{"compound": "C2N2S2Se", "space_group": "Pnma", "system": "at 1 GPa", "method": "rVV10", "effective mass of electrons [mₑ]": 0.72}
{"compound": "Na3Mn2BiO6 (sodium manganese bismuth oxide)", "space_group": "C2", "system": "+2.25% biaxial strain in the (001) plane", "method": "DFT-PBEsol", "effective mass of electrons [mₑ]": 1.43}
{"compound": "Zr2Ir2Zn intermetallic", "space_group": "P4/mbm", "method": "MACE-MPA-0 (machine-learned potential)", "lowest ω_opt(Γ) (< 0 if imaginary) [1/cm]": -61.59}
{"compound": "wurtzite MnS", "system": "at 1.5 GPa", "method": "DFT-PBEsol", "remark": "not the ground state", "average volume per atom [Å³/atom]": 20.6, "observed": "MnS (F-43m) at ambient pressure: volume 21.95 Å³/atom (diffraction)"}
{"compound": "Au4Ag", "space_group": "I4/m", "method": "DFT-HSE06", "calculated energy gap [eV]": 0.00}
{"compound": "ordered Cd0.75Zn0.25Se0.625Te0.375", "space_group": "P3m1", "method": "TPSSh", "calculated minimum direct energy gap [eV]": 0.816}
{"compound": "Pt6Se", "space_group": "R-3m", "method": "DFT-r2SCAN", "electronic DOS in a window of about ±0.2 eV centered on the Fermi energy [states/eV per atom]": 0.617}
{"compound": "TaIr3O8 (tantalum iridium oxide)", "space_group": "R-3", "method": "vdW-DF-C09", "calculated energy gap [eV]": 0.00}